Formula; Space group; Case; Theory; Theoretical band gap [eV]; measured
Ni2Sn3; P63/mmc; (0001) surface, 12.4 Å film; PBEsol; 0.00; -
Ni3Ge4; C2/m; (001) surface, 9.3 Å film; LDA; 0.00; -
LaScPt2Ge2; P-3m1; -; v2-sregTM; 0.00; -
InSn3Bi; P21/m; (010) surface, 6.0 Å film; HSE06; 0.00; -
SnSSe (110) surface; F-43m; 9.4 Å thick film; WC; 0.38; SnSSe (alloy, P-3m1): band gap = 1.59 eV (nanostructure, diffuse reflectance)
V2Se; P4/nmm; 2D sheet, 2 monolayers; HISS+SOC; 0.00; -
Sc2ZrAl5 (100) surface; I4/mmm; 4.1 Å thick film; r2SCAN+D3(BJ)-ATM+SOC; 0.00; -
NaLiZnSe2 (010) surface; C2/m; 6.1 Å thick film; AM05; 1.38; -
Zr2Pt2AlBi; I-42d; -; WC; 0.92; -
PdSeICl; P-1; sheet, 1 layer; HSEsol; 2.01; -
V4Mo; R-3m; -; HSE06; 0.00; -
SrMgZn; -; (001)-oriented film, with a thickness of about 8 Å, orientation given in the ordered crystal's own axes; HSE06; 0.00; -
VTe4 (100) surface; P4/mcc; 6.4 Å thick film; PBEsol+DMFT; 0.00; -
YZn2Ga2 (100) surface; P4/nmm; 4.1 Å thick film; HSE12s; 0.00; -
Ba2Cd; I4/mmm; -; HISS; 0.00; -
LiBaBi; P4/nmm; (100) surface, 14.9 Å film; HSE06; 1.14; -
CaPb (110) surface; P4/mmm; 10.1 Å thick film; HSE06; 0.00; -
W4B3; -; (010)-oriented film, thickness ≈ 8 Å; HSE06; 0.00; -
Ni5Ge (100) surface; C2/m; 14.7 Å thick film; HISS; 0.00; -
BaCaScTaO6; F-43m; -; HLE16; 3.24; -
Co3Si; Cmcm; (001) surface, 10.9 Å film; HSE06; 0.00; bulk Co3Si (phase not stated): band gap = 0 eV (metallic, no gap)
Pd4Cu5 (010) surface; Immm; 8.0 Å thick film; r2SCAN+SOC; 0.00; -
YNpH4; P4/mmm; -; PBEsol; 0.00; -
Sc4BBi2 (001) surface; I4/mmm; 15.0 Å thick film; HISS+SOC; 0.00; -